ordered Ga0.5Al0.5As0.5P0.5 in I2_12_12_1 was studied in r2SCAN, where its ρ equals 3.898 g cm⁻³, its average distance from each atom to its closest neighbor equals 2.392 Å, its unit cell dimension a equals 5.571 Å, its cell parameter along the b axis equals 5.571 Å, its lattice parameter c equals 11.12 Å and its average distance from As to its 4 nearest neighbors equals 2.449 Å.
Within SevenNet-0+D3(BJ) (machine-learned potential), a two-dimensional crystal of portlandite CaH2O2 (N = 2 layers) is found to have an energy of cleavage of 0.49 J m⁻².
Within rSCAN, a neutral thallium antisite on the bismuth site (TlBi) in TlBiF4 in P2_1 (simulation box of 24 atoms) is found to have a computed largest Eg near the Fermi energy of 2.480 eV and a computed energy of the lowest unoccupied state relative to the highest occupied state of 2.480 eV.
Within r2SCAN, the (110) surface of VTaC2 in P4/mmm (8.7-Å-thick slab) is found to have a DOS within ~0.2 eV of EF of 0.552 states/eV per atom.
A sheet of WMoS2Se2 in Cm (2 layers) was studied in optB88-vdW (remark: doubtful), where its E_vac − E_CBM equals 3.66 eV.
A sheet of MoW2S6 in Cm (2 layers) was studied in PBE, where its valence band maximum below the vacuum level equals 5.27 eV.
Within PBEsol, the (100) surface of ordered Sn0.5Ge0.5O2 in I-4m2 (3.9-Å-thick slab) is found to have an E_vac − E_CBM of 5.41 eV.
A neutral vacancy on the fluorine sublattice (VF) in potassium germanium fluoride in P-3 (simulation box of 27 atoms) was studied in HSE03, where its computed largest Eg near the Fermi energy equals 4.152 eV, its computed energy of the lowest unoccupied state relative to the highest occupied state equals 2.118 eV, its net spin magnetization integrated over the cell equals 1 Bohr magnetons and its maximum atom-resolved spin moment equals 0.355 Bohr magnetons.
The (11-20) surface of TiCrC2 in R-3m (5.9-Å-thick slab) was studied in PBEsol (remark: doubtful), where its surface energy γ equals 3.11 J m⁻².
The (010) surface of TaW6 in Fmmm (4.5-Å-thick slab) was studied in PBEsol, where its work function Φ equals 4.72 eV.
ordered Sn0.25Si0.75O2 in P2 was studied in SevenNet-l3i5 (machine-learned potential), where its θD from elastic constants equals 820.7 K.
Within r2SCAN, Mn substituting for Cr in CrF3 in R-3c (1 in 8) is found to have a net spin magnetization integrated over the cell of 25 Bohr magnetons and a maximum atom-resolved spin moment of 3.781 Bohr magnetons.
MoSeTe in Pm was studied in rev-vdW-DF2, where its DOS within ~0.4 eV of EF equals 0.357 states/eV per atom.
Substitutional silicon on the nitrogen site (SiN) (site 1 of 6) in In5AlN6 in P3m1 (1 out of 18) was studied in PBE0 (remark: doubtful), where its net spin magnetization integrated over the cell equals 0.010 Bohr magnetons and its maximum atom-resolved spin moment equals 0.001 Bohr magnetons.
Within PBE+D3(BJ), a sheet of In5GaTe2Se4 in Cm (2 layers) (remark: doubtful) is found to have an E_vac − E_CBM of 4.70 eV.
ordered AlSb0.25As0.75 in P-43m was studied in B3PW91, where its computed bandgap energy equals 1.91 eV.
A neutral vacancy on the oxygen sublattice (VO) (site 4 of 6) in ordered Ta1.5Nb0.5O5 in Amm2 (simulation box of 28 atoms) was studied in PBE, where its computed largest Eg near the Fermi energy equals 1.965 eV and its computed energy of the lowest unoccupied state relative to the highest occupied state equals 0.550 eV.
ordered Cd0.75Zn0.25Te0.75Se0.25 in R3m was studied in PBE, where its ρ equals 5.467 g cm⁻³, its average distance from each atom to its closest neighbor equals 2.666 Å, its unit cell dimension a equals 9.069 Å, its lattice parameter c equals 11.06 Å, its average distance from Se to its 4 nearest neighbors equals 2.679 Å and its average distance from Te to its 4 nearest neighbors equals 2.808 Å.
Within LDA, a two-dimensional crystal of HfSnS2Se2 in P2/m (N = 3 layers) is found to have a work function Φ of 6.30 eV.
Within HSE06, a neutral vacancy on the tungsten sublattice (VW) (site 3 of 4) in ordered WS1.75Te0.25 in P3m1 (simulation box of 36 atoms) is found to have a computed largest Eg near the Fermi energy of 0.739 eV and a computed energy of the lowest unoccupied state relative to the highest occupied state of 0.739 eV.
Within PBE, Si substituting for B in a sheet of BAs (1 in 16) is found to have an energy of substitution of 0.90 eV.
Within r2SCAN, the (110) surface of HfNbC2 in P4/mmm (9.1-Å-thick slab) is found to have a DOS within ~0.2 eV of EF of 0.223 states/eV per atom.
Substitutional arsenic on the carbon site (AsC) (next to 1 Si) in ZrSiC2 in R3m (+3.6% biaxial strain in the (0001) plane (indexed on the ordered cell), 1 in 14) was studied in PBEsol, where its energy of substitution equals 1.38 eV.
In experiments on PtSi (Pnma), the formation enthalpy is -120 kJ/mol (298.15 K). MnP-type platinum monosilicide was studied in PBEsol, where its formation energy per atom equals -0.71 eV per atom.
Within PBEsol, substitutional lead on the arsenic site (PbAs) in proustite silver orthothioarsenite (1 out of 4) is found to have an energy of substitution of -0.11 eV.
Within PET-OMAD-S (machine-learned potential), ordered In0.2Ga0.4Al0.4As in I-4m2 is found to have a G_Hill of 32.65 GPa, a Hill Young's modulus EH of 83.51 GPa, a C11 of 113.4 GPa, a C12 of 26.84 GPa, a C13 of 48.36 GPa and a C33 of 91.97 GPa.
Substitutional chlorine on the oxygen site (ClO) (6-fold site) in Sr2HfRuO6 in I4/m (8.33% Cl doping) was studied in r2SCAN (remark: doubtful: the average over energy may be far from the value at the Fermi level itself, and can even change the other way), where its DOS within ~0.4 eV of EF equals 0.222 states/eV per atom and its degree of spin polarisation around EF equals -93.16 %.
Ru2RhPt in Pmm2 was studied in PBE, where its DOS within ~0.4 eV of EF equals 1.268 states/eV per atom.
Experimentally, HgTe (F-43m) has a volume of 33.70 Å³/atom (diffraction). Within r2SCAN, cubic mercury(II) telluride in F-43m is found to have an atomic volume of 35.6 Å³/atom.
Within r2SCAN, SrPdAuGe2 in F222 is found to have a DOS within ~0.4 eV of EF of 0.426 states/eV per atom and a mixing enthalpy with respect to I4/mmm SrPd2Ge2 and I4/mmm SrAu2Ge2 of 4.688 meV per atom.
Sn substituting for Sc in ScGaO3 in R3c (25% Sn) was studied in HSE06+D3(BJ)-ATM, where its computed largest Eg near the Fermi energy equals 3.018 eV, its computed energy of the lowest unoccupied state relative to the highest occupied state equals 0.147 eV and its maximum atom-resolved spin moment equals 0.167 Bohr magnetons.
Within LDA, a two-dimensional crystal of hafnium(IV) selenide is found to have an E_vac − E_CBM of 5.26 eV.